At the PBEsol level, AuRaSF (space group P4/nmm, no. 129) shows a volume per atom of 21.2 A^3/atom. At the PBEsol level, GaInB2N4 (space group I-42m, no. 121) (under biaxial strain of +0.8% in the (110) plane) shows a volume per atom of 9.2 A^3/atom. At the r2SCAN level, WCu2Ni (space group I4/mmm) shows a volume per atom of 12.2 A^3/atom. According to r2SCAN+rVV10, GeZr2S3Se3 (space group P3m1, no. 156) (under biaxial strain of -1.5% in the (10-10) plane) has a volume per atom of 22.6 A^3/atom. According to AM05, η-AuSn4 (space group Ccce) (-0.8% biaxial strain in the (010) plane) has a volume per atom of 25.2 A^3/atom. As measured, unstrained AuSn4 (Aea2) has a volume of 24.84 Å³/atom (diffraction). At the SevenNet-l3i5 (machine-learned potential) level, ZnAuGe (space group F-43m, no. 216) shows a volume per atom of 19.6 A^3/atom. According to PET-OMat-S (machine-learned potential), ZrMoN (space group P4/nmm) (-1% uniaxial strain along [110]) has a volume per atom of 13.5 A^3/atom. At the rVV10 level, SeO2 (selenium(IV) oxide) (space group P4_2/mbc, no. 135) shows a volume per atom of 15.1 A^3/atom. In the lab, it shows a volume of 14.65 Å³/atom (173 K, diffraction). According to PBEsol, SrTiF6 (strontium hexafluorotitanate) (space group R-3, no. 148) has a volume per atom of 19.5 A^3/atom. According to MS-B86bl, Ir3Mg (space group Imm2, no. 44) has a volume per atom of 14.2 A^3/atom. According to rigid-ion Morse (force field), Sn2ZnCoO6 (space group R3, no. 146) has a volume per atom of 11.4 A^3/atom. According to PBEsol+U, Au2RbCs3P2 (space group Pm, no. 6) has a volume per atom of 32.7 A^3/atom. At the r2SCAN level, GaZnTiCa (space group F-43m, no. 216) shows a volume per atom of 19.4 A^3/atom. According to PET-OMat-S (machine-learned potential), PtPdIr8 (space group P4/m, no. 83) has a volume per atom of 14.7 A^3/atom. According to WC, Li2Na2SSe (space group P4mm, no. 99) has a volume per atom of 18.8 A^3/atom. According to PBEsol, Ba2CaZn3O3S3 (space group R3) (-1.5% biaxial strain in the (0001) plane) has a volume per atom of 19.0 A^3/atom.